- HgScAu2Si2 (P-6m2): WC mean density of states in a window of roughly ±0.2 eV centred on EF 0.313 states/eV per atom
- YSc₂Al₂N₅ (Cm): r2SCAN+D3(BJ) reciprocal of the direction-averaged inverse hole effective mass 0.460 m0
- Hf₂InN (R3m): DFT-r2SCAN phonon-limited basal-plane resistivity at room temperature 19.54 μΩ cm, phonon contribution to the c-axis resistivity at room temperature 46.32 μΩ cm, electron-phonon coupling strength λ 0.352, electron MFP at room temperature 7.250 nm
- CdHgZn4Se2Te4 (P2): optB88-vdW E_f -0.34 eV atom⁻¹
- L12 Ni3Sn (Pm-3m), -0.8% uniaxial strain along [001]: PET-OMAD-S (machine-learned potential) cell volume per atom 12.4 Å³ per atom [measured: unstrained Ni3Sn (Pm-3m): volume 13.03 Å³/atom (diffraction)]
- Tl₂CdPbBr₆ (R3): BLYP reciprocal of the direction-averaged inverse hole effective mass 1.664 m0
- LaYV2O8 (I-4): AM05 calculated minimum direct energy gap 2.926 eV
- Li₂GaO₂F (P3̄m1): DFT-PBEsol elastic tensor component C33 182.6 GPa, elastic tensor component C44 50.19 GPa, Poisson's ratio (Voigt–Reuss–Hill average) 0.238, vL (polycrystal) 6.939 km s⁻¹, polycrystalline shear wave velocity 4.069 km s⁻¹, Debye temperature ΘD from the average sound velocity 654.5 K
- N4IBr3Cl4 (P-1): r2SCAN+D3(BJ) calculated Eg 1.81 eV
- MgCu₄In (F4̄3m): WC cell volume per atom 14.1 Å³ per atom
- BaSrCdCl₆ (Imm2): GAM relative permittivity εr (electronic contribution, averaged over directions) 3.146, directionally averaged long-wavelength refractive index 1.774
- NbNi₂Cu (I4/mmm): r2SCAN-L mean density of states in a window of roughly ±0.2 eV centred on EF 0.928 states/eV per atom, average Fermi velocity 1.803 10⁵ m/s